DFT results

## (001)-oriented LuSn2 surface in Cmcm, no. 63, 4.3 Å thick film
PBEsol results
density of states N(E) averaged over approximately EF ± 0.2 eV: 0.253 states/eV per atom

## Ga2NiY in Cmcm, no. 63
PBEsol results
atomic volume: 16.7 Å³ per atom
experiment: volume 17.18 Å³/atom (diffraction)

## AlAs3In2 in Cmc21, no. 36
HISS results
atomic volume: 26.0 Å³ per atom

## CaPt2Y in Fm-3m, no. 225
r²SCAN results
atomic volume: 20.8 Å³ per atom

## GeRh2Zn in Fm-3m, no. 225
PBEsol results
atomic volume: 13.3 Å³ per atom

## (110)-oriented CuGaHfPd surface in F-43m, no. 216, 6.6 Å thick film
LDA results
density of states N(E) averaged over approximately EF ± 0.2 eV: 0.629 states/eV per atom

## AuPdPtZn in I4/mmm, no. 139
HSE03+SOC results
remark: doubtful: it includes the strain energy of another functional's geometry
mixing enthalpy with respect to P4/mmm Pd2AuZn and P4/mmm Pt2AuZn: -1.175 meV atom⁻¹

## (11-20)-oriented Al2CuNi2 surface in P3m1, no. 156, 7.9 Å thick film
TM results
remark: doubtful: it includes the strain energy of another functional's geometry
surface formation energy: 1.97 J/m²

## HfZrSn2Se8 in P-3m1
rev-vdW-DF2 results
calculated maximum bandgap in the neighbourhood of the Fermi energy: 0.248 eV
calculated HOMO-LUMO gap: 0.248 eV

## GeNb2Si5Ti in C2, no. 5
PET-OMat-S (machine-learned potential) results
incompressibility: 158 GPa

## ordered W0.2Mo0.8S0.8Se1.2 in Cm, no. 8, freestanding sheet, 2 monolayers
LDA results
average electron effective mass: 0.48 mₑ

## ordered Mg0.125Cd0.875Te in Fmm2, no. 42, neutral tellurium monovacancy (VTe) (site 4 of 4), 32-atom supercell, elemental reference states
HSE06 results
ΔEf: 3.17 eV

## NiCu2 in P-3m1, neutral Ni vacancy, 27-atom cell, Cu-rich
r2SCAN+rVV10 results
ΔEf: 1.64 eV

## beta-AuTi3, cobalt-on-titanium substitution (CoTi), on 1 of 24 sublattice sites
PBEsol results
substitution energy E_sub: 0.28 eV

## (11-20)-oriented RhRu5 surface in P-6m2, no. 187, 5.4 Å thick film
r²SCAN results
density of states N(E) averaged over approximately EF ± 0.2 eV: 1.380 states/eV per atom

## Ba5Ca4Sr4 in P-1, no. 2, magnesium-on-strontium substitution (MgSr), on 1 of 8 sublattice sites
BEEF-vdW results
substitution energy E_sub: 0.15 eV